Formula	Symmetry	System	observed	Theory	Remark	ω_max(Γ) [cm⁻¹]
InTe	Fm-3m	-2.4% biaxial strain in the (001) plane	-	PBEsol	without LO-TO splitting	116
SnGe2SiO8	Pmmm	-1.5% biaxial strain in the (001) plane	-	PBE	without LO-TO splitting	892
hexagonal Hf4AlN3	P63/mmc	-	-	PBE	without LO-TO splitting	536
rhombohedral GaBAsSb	R3m	-	-	PET-OMat-S (machine-learned potential)	without LO-TO splitting	583
orthorhombic strontium titanate (SrTiO3)	Amm2	-	SrTiO3 (cubic perovskite, Pm-3m): highest zone-centre phonon 546.1 cm⁻¹ (single crystal, 300 K, FTIR reflectivity)	PBE	without LO-TO splitting	543
monoclinic Al4TeSe2S	Cm	-	-	PET-OMat-S (machine-learned potential)	without LO-TO splitting	433
HgCl	I4/mmm	on the lattice of HgBr	unstrained HgCl (I4/mmm): highest zone-centre phonon 270 cm⁻¹ (A1g symmetric Hg-Cl stretch, Raman)	rev-vdW-DF2	without LO-TO splitting	250
hexagonal HfMoN2	P-6m2	-	-	PET-OMAD-S (machine-learned potential)	without LO-TO splitting	565